Dy2RhCoZn2 (Pnma) was studied in PBE, where its cell length a equals 7.070 Å, its unit cell dimension b equals 3.893 Å and its c-axis lattice parameter equals 15.87 Å.
Within PBE+U, MgNiZn8O10 (Cm) is found to have a cell length a of 5.702 Å, a unit cell dimension b of 3.279 Å, a c-axis lattice parameter of 26.43 Å and a cell angle beta (conventional cell) of 90.70 °.
PdNiSn2 (Pmc2_1) (-1.5% uniaxial strain along [010]) was studied in PBEsol, where its cell length a equals 3.858 Å, its unit cell dimension b equals 6.126 Å, its c-axis lattice parameter equals 5.966 Å, its D_calc equals 9.482 g/cm3, its average nearest-neighbor distance ⟨d_NN⟩ equals 2.576 Å and its distance from tin to the closest atom in its first coordination shell equals 2.550 Å.
Within r²SCAN, Hf5ZrN6 (P-6m2) (at 16 GPa) is found to have a cell length a of 3.089 Å, a c-axis lattice parameter of 16.01 Å, a D_calc of 13.40 g/cm3, an average nearest-neighbor distance ⟨d_NN⟩ of 2.223 Å, a distance from hafnium to the closest atom in its first coordination shell of 2.215 Å and a maximum distance from Hf to its first-shell neighbors of 2.227 Å.
Within PBEsol, TiTaGe2 (Pmm2) (+1% biaxial strain in the (100) plane) is found to have a cell length a of 2.925 Å, a unit cell dimension b of 4.257 Å, a c-axis lattice parameter of 5.211 Å, a D_calc of 9.574 g/cm3, an average nearest-neighbor distance ⟨d_NN⟩ of 2.725 Å and a distance from germanium to the closest atom in its first coordination shell of 2.719 Å.
AuFeTe2 (Cm) (+3% uniaxial strain along [100]) was studied in PBEsol, where its cell length a equals 7.498 Å, its unit cell dimension b equals 4.233 Å, its c-axis lattice parameter equals 7.232 Å, its D_calc equals 7.805 g/cm3, its average nearest-neighbor distance ⟨d_NN⟩ equals 2.541 Å and its distance from iron to the closest atom in its first coordination shell equals 2.475 Å.
Within PBEsol, Pt6Au5Zn (P-6m2) is found to have a cell length a of 2.785 Å, a c-axis lattice parameter of 28.02 Å, a D_calc of 19.59 g/cm3, an average nearest-neighbor distance ⟨d_NN⟩ of 2.740 Å, a distance from platinum to the closest atom in its first coordination shell of 2.605 Å and a maximum distance from Pt to its first-shell neighbors of 2.908 Å.
Within PBEsol, Pb3SnRu2O9 (P4/mmm) (+0.5% biaxial strain in the (110) plane) is found to have a cell length a of 3.988 Å, a c-axis lattice parameter of 12.00 Å, a D_calc of 9.454 g/cm3, an average nearest-neighbor distance ⟨d_NN⟩ of 2.136 Å, a distance from ruthenium to the closest atom in its first coordination shell of 1.938 Å and a maximum distance from Ru to its first-shell neighbors of 1.994 Å.
Experimentally, SrMg2 (P63/mmc) has a = 6.484 Å. SrMg2 Laves phase was studied in PBE, where its cell length a equals 6.507 Å, its c-axis lattice parameter equals 10.25 Å, its D_calc equals 2.408 g/cm3, its average nearest-neighbor distance ⟨d_NN⟩ equals 3.351 Å and its shortest Mg nearest-neighbor distance equals 3.180 Å.
FeCoNi (P3m1) was studied in PBEsol, where its cell length a equals 2.457 Å, its c-axis lattice parameter equals 6.097 Å, its D_calc equals 9.036 g/cm3, its average nearest-neighbor distance ⟨d_NN⟩ equals 2.457 Å, its distance from cobalt to the closest atom in its first coordination shell equals 2.457 Å and its maximum distance from Co to its first-shell neighbors equals 2.496 Å.
Within PBEsol, HfZr3Ti2N6 (P-3m1) is found to have a cell length a of 3.139 Å, a c-axis lattice parameter of 15.35 Å, a D_calc of 8.016 g/cm3, an average nearest-neighbor distance ⟨d_NN⟩ of 2.195 Å, a distance from nitrogen to the closest atom in its first coordination shell of 2.149 Å and a maximum distance from N to its first-shell neighbors of 2.280 Å.
InAl3As4 (Cm) (+2% uniaxial strain along [001]) was studied in PBEsol, where its cell length a equals 13.49 Å, its unit cell dimension b equals 4.060 Å, its c-axis lattice parameter equals 7.217 Å, its D_calc equals 4.225 g/cm3, its average nearest-neighbor distance ⟨d_NN⟩ equals 2.479 Å and its distance from indium to the closest atom in its first coordination shell equals 2.597 Å.
Experimentally, unstrained Mo3InTe3 (P63/m) has a = 9.381 Å. Within r²SCAN, Mo3InTe3 (P6_3/m) (+1.5% biaxial strain in the (0001) plane) is found to have a cell length a of 9.762 Å, a c-axis lattice parameter of 4.577 Å, a D_calc of 6.907 g/cm3, an average nearest-neighbor distance ⟨d_NN⟩ of 2.869 Å, a distance from molybdenum to the closest atom in its first coordination shell of 2.637 Å and a maximum distance from Mo to its first-shell neighbors of 2.885 Å.
TiNbCuAl5 (P4/mmm) (-2% biaxial strain in the (001) plane) was studied in r²SCAN, where its cell length a equals 3.722 Å, its c-axis lattice parameter equals 8.657 Å, its D_calc equals 4.698 g/cm3, its average nearest-neighbor distance ⟨d_NN⟩ equals 2.632 Å, its distance from niobium to the closest atom in its first coordination shell equals 2.632 Å and its maximum distance from Nb to its first-shell neighbors equals 2.894 Å.
Within PBEsol, InGaPSb (R3m) (+1.5% biaxial strain in the (0001) plane) is found to have a cell length a of 4.303 Å, a c-axis lattice parameter of 20.58 Å, a D_calc of 5.092 g/cm3, an average nearest-neighbor distance ⟨d_NN⟩ of 2.490 Å, a distance from gallium to the closest atom in its first coordination shell of 2.358 Å and a maximum distance from Ga to its first-shell neighbors of 2.641 Å.
Within PBE, MnPt6Ni5 (P4/mmm) is found to have a cell length a of 2.738 Å, a c-axis lattice parameter of 21.83 Å, a D_calc of 15.41 g/cm3, an average nearest-neighbor distance ⟨d_NN⟩ of 2.650 Å, a distance from manganese to the closest atom in its first coordination shell of 2.712 Å and a maximum distance from Mn to its first-shell neighbors of 2.738 Å.